First-principles data

Ba2ZrTiO6 (Fm-3m, no. 225); PBE; density 6.048 g/cm³; mean distance to the nearest neighbour 2.197 Å; lattice constant a 8.242 Å; mean distance from the Ba site to its 12 nearest neighbours 2.914 Å
InGa2As3 (I-4m2, no. 119); RPBE; volume 26.9 Å³/atom
Sn4S5Se3 (P3m1, no. 156); LDA; bulk modulus 39 GPa
Mn3Ni3SbP2 (P-6, no. 174); LDA; net moment 0.74 μB/atom
double perovskite Cs2CuBiCl6, at 4 GPa; PBE+D3; hole mass (harmonic mean over directions) 0.413 m_e
SnGe2SiO8 (Cmm2, no. 35); MACE-MPA-0+D3(BJ) (machine-learned potential) (remark: without LO-TO splitting); top optical phonon 846 cm-1
wurtzite GaN, +2% [1-100] uniaxial strain, lateral dimensions fixed; PBEsol; energy relative to the unstrained cell 4.660 meV/atom; uniaxial stress, positive in tension 6.694 GPa
Ba2SeS (P4/mmm, no. 123), biaxial ε_∥ = +3.6%, (001) plane; PBEsol; volume 35.8 Å³/atom
AgSbS2 (R-3m, no. 166); PBE; lowest optical phonon at the zone centre (negative if imaginary) 54.67 cm⁻¹
Ta2O5 (C2/m, no. 12), biaxial ε_∥ = -1.5%, (001) plane; SevenNet-l3i5 (machine-learned potential); volume 13.6 Å³/atom; vs experiment: unstrained Ta2O5 (Pmmm): volume 12.73 Å³/atom (diffraction)
Fe6Co5Ni (Pmmm, no. 47), [010]–[100] shear strain: +4.5%; PBE; net moment 2.14 μB/atom
Nb4CN3 (R-3m, no. 166); PBEsol; density of states within about 0.2 eV of the Fermi level 0.418 states/eV per atom
SnGe4S5 (R3m, no. 160); revPBE; volume 22.9 Å³/atom
GeSn4C (Cm); PET-MAD-S 1.6 (machine-learned potential); volume 25.6 Å³/atom
Ga2SbCl (P-6m2, no. 187); rev-vdW-DF2; density 4.335 g/cm³; mean distance to the nearest neighbour 2.619 Å; lattice constant a 3.657 Å; lattice constant c 19.62 Å; mean distance from the Ga site to its first shell of neighbours 2.658 Å
InSc2N3 (P-3m1, no. 164), at the lattice parameters of YSc2N3; PBE; calculated smallest direct gap 2.049 eV
TiGe (Fm-3m, no. 225); RPBE; energy of formation -0.41 eV/atom
GaY5N6 (P-6m2); PET-OMat-S (machine-learned potential); lowest optical phonon at the zone centre (negative if imaginary) 77.30 cm⁻¹
MgIr6Ga6 (P6/mmm, no. 191), at the lattice parameters of MgCo6Ga6; LDA; density of states within about 0.4 eV of the Fermi level 0.591 states/eV per atom
HfTiVN3 (P3m1, no. 156); rSCAN (remark: doubtful: it includes the strain energy of another functional's geometry); energy of formation -1.71 eV/atom
Ni2AgSn (Fm-3m); MACE-MPA-0 (machine-learned potential); volume 14.7 Å³/atom
HfTi4Se10 (P-3m1), +1.5% biaxial strain in the (0001) plane, other dimensions held; PBE+D3(BJ); density of states within about 0.4 eV of the Fermi level 0.294 states/eV per atom; energy relative to the unstrained cell 3.834 meV/atom; mean in-plane stress, positive in tension 2.035 GPa
CdAl2S4 (I-4, no. 82); PET-MAD-S 1.6 (machine-learned potential); energy of formation -1.19 eV/atom
CuP2 (P21/c, no. 14); r2SCAN; volume 16.0 Å³/atom; vs experiment: volume 16.14 Å³/atom (diffraction)
PbSnSTe (C2/m, no. 12); LDA; lowest optical phonon at the zone centre (negative if imaginary) -28.16 cm⁻¹
Ag7In3 (C2, no. 5); PBE; energy of formation -0.04 eV/atom
V2CN (R-3m, no. 166); PBE; volume 8.9 Å³/atom
Pt3Zn3SnSb (Pmm2), +1.5% biaxial strain in the (100) plane; PBE; density of states within about 0.2 eV of the Fermi level 0.290 states/eV per atom; energy relative to the unstrained cell 2.616 meV/atom; mean in-plane stress, positive in tension 1.386 GPa
Pb2Si3Ge5 (I-4m2); SCAN (remark: doubtful: it includes the strain energy of another functional's geometry); energy of formation 0.16 eV/atom
Pb2SSe (P4/mmm, no. 123); LDA; lattice constant a 4.211 Å; lattice constant c 5.957 Å; density 8.261 g/cm³; mean distance to the nearest neighbour 2.978 Å
B2 IrAl (Pm-3m); LAK; mean Fermi velocity 4.866 10⁵ m/s
NbCoSn (F-43m), +0.75% biaxial strain in the (001) plane; r2SCAN; calculated smallest direct gap 1.520 eV